CaO6PrSbSr (P-1)
functional: r2SCAN
remark: 4f moments left out
magnetic moment per atom: 0.00 μ_B/atom

AsCoS (P2_13)
functional: AMSET (on r2SCAN's bands)
μn (photodiode): 39.6 cm²/(V s)
μh (photodiode): 357.0 cm²/(V s)

OV8 (P-1)
functional: r2SCAN+rVV10
shear modulus: 69 GPa
Young's modulus E: 188 GPa

Al2BiSb (I-42d)
functional: r2SCAN+rVV10
computed energy band gap: 1.10 eV

Mo2C (Pbcn)
functional: r2SCAN
ρ: 9.09 g/cc
E_compound − E_competing phases: -27 meV/atom
E_coh: 6.42 eV atom⁻¹
DOS at the Fermi level: 0.52 per eV per atom
experiment: density = 9.06 g/cm³ (orthorhombic, X-ray density); Mo2C (β, hexagonal, P63/mmc): cohesive energy = 7.18 eV per atom (atomization energy from thermochemical data at 298 K)

Ca5Ge2N6 (C2/c)
functional: r2SCAN with the gap of HSE06, with independent particles
highest principal refractive index n_max (λ → ∞): 2.24
single-oscillator energy E0: 6.8 eV

Ag2Au3Ba (P6/mmm)
functional: r2SCAN
maximum phonon frequency ω_max at the Gamma point (no NAC): 173 cm-1
wavenumber of the softest optical phonon: 39 cm-1
ν(Ba) for oscillation in unison with its own images: 72.5 cm-1

As5Sc6Se (C2/m)
functional: isotropic Eliashberg theory in r2SCAN
isotropic Migdal–Eliashberg critical temperature: 0.0 K

half-Heusler NbCoSb (F-43m)
functional: r2SCAN
formation enthalpy: -0.19 eV atom⁻¹

MgZnO2 (Pna21), temperature: 300
functional: r2SCAN
lattice thermal conductivity along the most conductive direction at 300 K (BTE, r2SCAN): 27.99 W m-1 K-1
average lattice thermal conductivity κL at 300 K without isotope scattering (Boltzmann transport equation, r2SCAN): 26.99 W m-1 K-1
four-phonon contribution to the total scattering rate of heat-carrying phonons at 300 K (BTE, r2SCAN): 5.6 %
κ-weighted median phonon MFP (r2SCAN, BTE, 300 K): 159.4 nm
phononic thermal conductivity κph parallel to the crystallographic a axis at 300 K from the BTE at the r2SCAN level: 24.29 W m-1 K-1
BTE-calculated b-direction phonon thermal conductivity κph at 300 K in r2SCAN: 24.40 W m-1 K-1

MgCd2O3 (P-3m1)
functional: HSE06
volume per atom: 11.8 Å³ per atom

MoNb3Te8 (Pm)
functional: optB86b-vdW
volume per atom: 26.1 Å³ per atom

GaO6Y3 (Cmc2_1), wavelength: 850, thickness: 1000, diameter: 20, bias: 1, gap: HSE06, bands: semilocal
functional: HSE06, with r2SCAN's spin-orbit correction
computed band gap energy Eg of the photodiode material: 5.45 eV

Zn2BeO3 (Imm2)
functional: r2SCAN+rVV10
volume per atom: 9.8 Å³ per atom

BaPtSi(110) surface (P2_13)
functional: r2SCAN
surface energy per unit area: 0.91 J/m^2

As2GeTe4 (R-3m)
functional: r2SCAN with spin-orbit coupling
E_inv (r2SCAN, negative for inverted bands): 0.30 eV

iota-phase Ce7O12
functional: r2SCAN
TDDFT absorption depth at 30.4 nm: 15.4 nm
TDDFT absorption depth at 58.4 nm: 10.2 nm
TDDFT reflectance at 30.4 nm: 2.45 %
TDDFT reflectance at 58.4 nm: 4.9 %
ratio of the absorption depth at 30.4 nm to that at 58.4 nm: 1.51

CaClHO (P6_3mc)
functional: HSE06+D3
highest Γ-point phonon frequency without LO–TO splitting (HSE06): 3814 cm-1
relative contribution of the most intense peak to the total infrared intensity at the HSE06 level: 33 %
IR intensity of the strongest mode (HSE06): 479 km/mol per formula unit
summed intensity of all IR-active modes per unit volume with the HSE06 hybrid functional: 23.58 km/mol per Å³

CaNiO6Si2 (C2/c)
functional: r2SCAN+U
ρ: 3.81 g/cc
E_compound − E_competing phases: -15 meV/atom

Ca3Ni4Si4 (Immm)
functional: PBEsol
shear modulus: 46 GPa
Young's modulus E: 120 GPa

Al2GeMgN4 (I-42m)
functional: Boltzmann equation in r2SCAN
ratio of coherence conductivity κc to total lattice thermal conductivity κL at 300 K (BTE with the r2SCAN functional): 0.18 %
ratio of largest to smallest principal lattice thermal conductivity at 300 K from the phonon Boltzmann equation at the r²SCAN level: 1.04
κ_lat along the lowest-conductivity axis (T = 300 K, BTE, r²SCAN): 90.02 W m-1 K-1
mean ratio of phonon line width to phonon frequency at 300 K (DFT-BTE, r2SCAN): 0.25 %
orientation-averaged phonon thermal conductivity at 300 K from r²SCAN Boltzmann transport calculations: 92.40 W m-1 K-1

InS (P6_3/mmc)
functional: optB86b-vdW
formation enthalpy: -0.55 eV atom⁻¹
experiment: InS (Pnnm): formation enthalpy = -140 kJ/mol (298 K, thermochemical tables)

Ca3Ni2Sn7(151) surface (Cmmm), no spin
functional: r2SCAN+rVV10
surface energy per unit area: 0.78 J/m^2

MgMnO3 (R-3)
functional: Boltzmann equation in the hybrid HSE06
remark: without scattering by spins
max/min LTC anisotropy at 300 K (DFT-HSE06 + BTE): 1.40
lattice contribution to the thermal conductivity at 300 K, minimized over direction (Boltzmann equation, HSE06 hybrid functional): 16.74 W m-1 K-1
Tr(κph)/3 at 300 K at the HSE06 level: 21.26 W m-1 K-1

padmaite (BiPdSe)
functional: r2SCAN
magnetic moment per atom: 0.00 μ_B/atom

FeGa4Rh5 (P4/mmm)
functional: r2SCAN
ρ: 10.46 g/cc
E_compound − E_competing phases: 17 meV/atom
E_coh: 4.96 eV atom⁻¹
DOS at the Fermi level: 0.31 per eV per atom

Nd2MgTiO6 (P21/c)
functional: r2SCAN
remark: 4f moments left out
magnetic moment per atom: 0.00 μ_B/atom

Ti4SiN2 (Cmcm)
functional: linear response in r2SCAN
electron-phonon coupling constant λ: 0.40

BeSnAsP (Cc)
functional: HISS
band gap calculated with HISS: 1.66 eV
computed Eg^dir − Eg (HISS): 0.14 eV

SbSc5Te4 (I4/m), gap: HSE06, wavelength: 277, period: 76, width: 23, height: 114
functional: Meep, on r2SCAN+rVV10
wire-grid PER at 277 nm: 22.9 dB
transmission of the wire grid at 277 nm: 65 %

Fe4Zn (I4/m)
functional: Meep, on r2SCAN
contrast of the reticle's dense line/space pattern: 98.1 %
mask ΔBF between two pitches: 5.9 nm

As4HgSi2Zn (I-4)
functional: r2SCAN+rVV10
volume per atom: 22.4 Å³ per atom